Simulation summary

Task: estimate the DFT (PBE) result for trigonal Ca1 Cl6 La1 Na1 (P312).
Answer: elastic tensor component C13 19.41 GPa, elastic tensor component C33 31.39 GPa and elastic tensor component C44 15.42 GPa

Task: estimate the DFT (PBEsol) result for δ′-NbN (NiAs-type starting geometry).
Answer: elastic tensor component C13 165.0 GPa, elastic tensor component C33 809.1 GPa, elastic tensor component C44 278.8 GPa, total energy with respect to the P63/mmc structure 137.9 meV/atom, ν_VRH 0.254 and speed of sound (longitudinal, polycrystalline) 8.411 km s⁻¹
Measurements on NbN (hexagonal epsilon-NbN, P63/mmc) find a Poisson's ratio of 0.272 (ceramic, 300 K, ultrasonic interferometry) and a longitudinal speed of sound of 8.77 km/s (ceramic, 300 K, ultrasonic interferometry).

Q: What does r2SCAN+rVV10 give for PbCdI4 (R-3m)?
A: The elastic tensor component C13 is 8.82 GPa, the elastic tensor component C33 is 21.58 GPa, the elastic tensor component C44 is 5.70 GPa and the ν_VRH is 0.299.

Task: estimate the DFT (PBEsol) result for gamma-TiAl (P4/mmm).
Answer: elastic tensor component C13 91.72 GPa, elastic tensor component C33 176.0 GPa, elastic tensor component C44 120.8 GPa, ν_VRH 0.250, speed of sound (longitudinal, polycrystalline) 7.418 km s⁻¹ and shear sound speed (polycrystalline) 4.280 km s⁻¹
Measurements on TiAl (γ, P4/mmm) find a Poisson's ratio of 0.238.

Q: What does DFT-LDA give for AgZn (P4/mmm)?
A: The elastic tensor component C13 is 127.3 GPa, the elastic tensor component C33 is 148.9 GPa, the elastic tensor component C44 is 69.30 GPa and the ν_VRH is 0.413.

Q: What does DFT (PBEsol) give for Ba2MnVO6 (P4/mmm)?
A: The elastic tensor component C13 is 109.8 GPa, the elastic tensor component C33 is 279.0 GPa, the elastic tensor component C44 is 131.2 GPa and the largest local spin magnetic moment μ_spin is 2.622 Bohr magnetons.

Q: What does DFT (PBEsol) give for Ba3Sc2O6 (I4/mmm)?
A: The elastic tensor component C13 is 63.15 GPa, the elastic tensor component C33 is 164.9 GPa, the elastic tensor component C44 is 42.68 GPa, the ν_VRH is 0.299, the speed of sound (longitudinal, polycrystalline) is 5.499 km s⁻¹ and the shear sound speed (polycrystalline) is 2.946 km s⁻¹.

Q: What does vdW-DF-cx give for tetragonal Ge1 O2 Pb1 (P4mm)?
A: The elastic tensor component C13 is 27.23 GPa, the elastic tensor component C33 is 46.26 GPa, the elastic tensor component C44 is 27.65 GPa and the ν_VRH is 0.307.

Task: estimate the DFT (PBEsol) result for rhombohedral As3 Hg1 Li1 O6 (R3).
Answer: elastic tensor component C13 4.41 GPa, elastic tensor component C33 60.28 GPa, elastic tensor component C44 7.69 GPa, ν_VRH 0.291, speed of sound (longitudinal, polycrystalline) 2.985 km s⁻¹ and shear sound speed (polycrystalline) 1.619 km s⁻¹

Q: What does DFT (PBEsol) give for B11 ZrAg (P4/nmm)?
A: The elastic tensor component C13 is 100.7 GPa, the elastic tensor component C33 is 164.5 GPa, the elastic tensor component C44 is 78.04 GPa, the ν_VRH is 0.308, the speed of sound (longitudinal, polycrystalline) is 4.764 km s⁻¹ and the shear sound speed (polycrystalline) is 2.509 km s⁻¹.

Q: What does DFT (PBEsol) give for rhombohedral Hg1 Mg1 S2 (R3m)?
A: The elastic tensor component C13 is 41.02 GPa, the elastic tensor component C33 is 87.10 GPa, the elastic tensor component C44 is 14.21 GPa, the ν_VRH is 0.371, the speed of sound (longitudinal, polycrystalline) is 4.013 km s⁻¹ and the shear sound speed (polycrystalline) is 1.816 km s⁻¹.

Q: What does r2SCAN+D3(BJ) give for In2TeSe (R3m)?
A: The elastic tensor component C13 is 10.65 GPa, the elastic tensor component C33 is 28.56 GPa, the elastic tensor component C44 is 9.17 GPa and the ν_VRH is 0.255.

Q: What does PBE+D3(BJ) give for hexagonal Ga1 In1 S2 (P6₃mc)?
A: The elastic tensor component C13 is 11.98 GPa, the elastic tensor component C33 is 40.41 GPa, the elastic tensor component C44 is 10.11 GPa and the ν_VRH is 0.259.

Q: What does DFT (PBE) give for tetragonal Cu1 F1 P1 Sn1 (P4/mmm)?
A: The elastic tensor component C13 is 34.92 GPa, the elastic tensor component C33 is 289.6 GPa, the elastic tensor component C44 is 20.35 GPa, the ν_VRH is 0.275, the speed of sound (longitudinal, polycrystalline) is 4.586 km s⁻¹ and the shear sound speed (polycrystalline) is 2.556 km s⁻¹.

Q: What does DFT-LDA give for tetragonal Cs2 I6 Pb1 Sn1 (P4/m)?
A: The elastic tensor component C13 is 11.96 GPa, the elastic tensor component C33 is 51.45 GPa and the elastic tensor component C44 is 4.57 GPa.

Task: estimate the PBE+D3(BJ) result for trigonal Ga1 In3 S2 Se2 (P3m1).
Answer: elastic tensor component C13 11.82 GPa, elastic tensor component C33 37.57 GPa, elastic tensor component C44 9.09 GPa and ν_VRH 0.266

Task: estimate the PBE+U+D3(BJ) result for tetragonal Mg5 Se6 Zn1 (P4/mmm).
Answer: elastic tensor component C13 35.28 GPa, elastic tensor component C33 135.4 GPa and elastic tensor component C44 44.51 GPa

Q: What does DFT (PBE) give for rhombohedral B2 N1 P1 (R3m)?
A: The elastic tensor component C13 is 71.07 GPa, the elastic tensor component C33 is 599.8 GPa and the elastic tensor component C44 is 179.7 GPa.

Q: What does DFT (PBE) give for rhombohedral Na1 S2 Zr1 (R3m)?
A: The elastic tensor component C13 is 30.31 GPa, the elastic tensor component C33 is 106.8 GPa, the elastic tensor component C44 is 20.51 GPa, the ν_VRH is 0.280, the speed of sound (longitudinal, polycrystalline) is 5.247 km s⁻¹ and the shear sound speed (polycrystalline) is 2.899 km s⁻¹.

Q: What does DFT (PBE) give for Li2TaSbO6 (R-3)?
A: The elastic tensor component C13 is 102.0 GPa, the elastic tensor component C33 is 279.1 GPa, the elastic tensor component C44 is 121.3 GPa, the ν_VRH is 0.219, the speed of sound (longitudinal, polycrystalline) is 6.732 km s⁻¹ and the shear sound speed (polycrystalline) is 4.038 km s⁻¹.

Task: estimate the DFT (PBE) result for rhombohedral Al1 Lu1 O6 Sc2 (R3).
Answer: elastic tensor component C13 108.6 GPa, elastic tensor component C33 254.8 GPa, elastic tensor component C44 83.15 GPa, ν_VRH 0.300, speed of sound (longitudinal, polycrystalline) 7.155 km s⁻¹ and shear sound speed (polycrystalline) 3.822 km s⁻¹

Task: estimate the DFT (PBE) result for ScAlO3 (R3c).
Answer: elastic tensor component C13 89.77 GPa, elastic tensor component C33 249.2 GPa, elastic tensor component C44 95.89 GPa, ν_VRH 0.267, speed of sound (longitudinal, polycrystalline) 8.839 km s⁻¹ and shear sound speed (polycrystalline) 4.980 km s⁻¹
Measurements on ScAlO3 (Pnma) find a longitudinal speed of sound of 9.25 km/s (polycrystal, bulk density 4.15 g/cm3). Measurements on ScAlO3 (perovskite, Pnma) find a transverse speed of sound of 5.72 km/s (isotropic aggregate value).

Q: What does DFT (PBEsol) give for TiNbC2 (P4/mmm)?
A: The elastic tensor component C13 is 111.5 GPa, the elastic tensor component C33 is 676.1 GPa, the elastic tensor component C44 is 190.7 GPa, the ν_VRH is 0.202, the speed of sound (longitudinal, polycrystalline) is 9.510 km s⁻¹ and the shear sound speed (polycrystalline) is 5.809 km s⁻¹.

Q: What does DFT-LDA give for hexagonal In2 Sr1 (P6/mmm) (remark: doubtful: it relaxed to a cell whose proportions differ from the given one's by over 8%)?
A: The elastic tensor component C13 is 29.36 GPa, the elastic tensor component C33 is 36.28 GPa, the elastic tensor component C44 is 33.62 GPa, the ν_VRH is 0.234, the speed of sound (longitudinal, polycrystalline) is 3.434 km s⁻¹ and the shear sound speed (polycrystalline) is 2.023 km s⁻¹.